Simulation summary

[mBEEF] VSnO4 in Cmmm: volume = 11.0 Å³ per atom
[PBE0] PtCaAs2O8 in C2/m, no. 12: volume = 13.1 Å³ per atom
[PBEsol] Sc2Se3 in R-3, no. 148: volume = 23.7 Å³ per atom
[HSE06] MgHgSn2P4 in I-4, -0.8% uniaxial strain along [001]: volume = 25.1 Å³ per atom
[r2SCAN] MgTe in R3m, no. 160: volume = 33.7 Å³ per atom [experiment: MgTe (P63mc): volume 32.42 Å³/atom (diffraction)]
[PBEsol] K3H2Br in P-3m1, no. 164: volume = 26.6 Å³ per atom
[PBEsol] PtMo in Amm2, no. 38: volume = 15.0 Å³ per atom
[PBEsol] C15 NbCr2 in Fd-3m, -1.2% uniaxial strain along [110]: volume = 13.5 Å³ per atom [experiment: unstrained NbCr2 (Fd-3m): volume 14.13 Å³/atom (diffraction)]
[r2SCAN] Hg4Mg2Se5S in Cm, no. 8, under biaxial strain of +0.75% in the (100) plane: volume = 27.9 Å³ per atom
[PET-MAD-S 1.6 (machine-learned potential)] AlGa3Te4 in Pm-3m: volume = 25.0 Å³ per atom
[r²SCAN+rVV10] AuPdSc2 in P4/mmm, no. 123: volume = 18.5 Å³ per atom
[PET-OMat-S (machine-learned potential)] In2AuTi in P4/mmm, no. 123, uniaxial strain ∥ [001]: -3.6%: volume = 19.5 Å³ per atom
[r²SCAN0+SOC] WPtPbO6 in P312, no. 149: volume = 14.0 Å³ per atom
[LDA] SnIn2GeSe4 in P2/m, no. 10: volume = 23.7 Å³ per atom
[r2SCAN] GaInNAs in R3m, no. 160, under biaxial strain of -2% in the (0001) plane: volume = 18.5 Å³ per atom
[r2SCAN] Rh5Ni in P-6m2, no. 187: volume = 13.4 Å³ per atom
[PBEsol] InGa2Sb2 in P-3m1, no. 164: volume = 26.5 Å³ per atom
[rigid-ion Morse (force field)] ZnMg2O3 in I4/mmm, no. 139, uniaxial strain ∥ [001]: +1.6%: volume = 9.4 Å³ per atom
[HSEsol+SOC] InYAl in P63/mmc: volume = 22.2 Å³ per atom
[PET-MAD-S 1.6 (machine-learned potential)] PdGa6La in P4/mmm, no. 123: volume = 18.9 Å³ per atom
[r²SCAN+rVV10] KBrCl2 in R-3m, no. 166: volume = 38.7 Å³ per atom
[r²SCAN+rVV10] C2F6S in P2_1/m, no. 11, at a pressure of 3 GPa: volume = 11.3 Å³ per atom
[GFN1-xTB (tight binding)] Si3C in P3m1, at 20 GPa: volume = 12.9 Å³ per atom
[r²SCAN+D3(BJ)] AuSeH in P-1: volume = 21.0 Å³ per atom